First-principles data

According to r²SCAN, monoclinic Ti2HgN2Cl4 in P21/c, no. 14 has a density of 4.04 g/cm³, an energy above competing phases of 41 meV/atom and a cohesive energy of 4.20 eV/atom.
According to r²SCAN+rVV10, AgBiTe2 in R-3m has a mass that the first step gives off as Te of 11.2 %.
According to r²SCAN, tetragonal In2SiS4 in I-4, no. 82 has a computed band gap of 1.73 eV.
At the r²SCAN level, tetragonal copper(III) fluoride in I4/mcm, no. 140 shows a computed band gap of 1.53 eV.
At the HSE level, tetragonal MgPuO2(OH)4·2H2O in I4, no. 79 shows a computed band gap of 3.47 eV.
Experimentally, Rh2Ge (Pnma) has a volume of 13.73 Å³/atom (diffraction). At the r²SCAN level, orthorhombic Rh2Ge in Pnma, no. 62 shows a volume of 13.9 Å³/atom.
According to r²SCAN+U, rhombohedral RuNiLaBaO6 in R3, no. 146 has a density of 7.02 g/cm³ and an energy above competing phases of 9 meV/atom.
At the HSE level, FeCoP3S in P21 shows a computed least direct gap of 1.72 eV.
According to r²SCAN+U, orthorhombic CoBeSiO4 in I212121, no. 24 has a volume of 9.5 Å³/atom.
At the r²SCAN with independent particles and HSE06's gap level, LiAgF4 in C2/m (gap: HSE06, wavelength: 589, thickness: 500) shows an electronic permittivity by independent particles of 3.10.
According to HSE, Rb2Mn3Se4 in C222 has a computed band gap of 2.91 eV.
According to r²SCAN+U+rVV10, rhombohedral Co3Rb4I12 in R-3m, no. 166 has a density of 4.77 g/cm³, an energy above competing phases of 79 meV/atom and a states at Fermi level of 0.26 per eV per atom.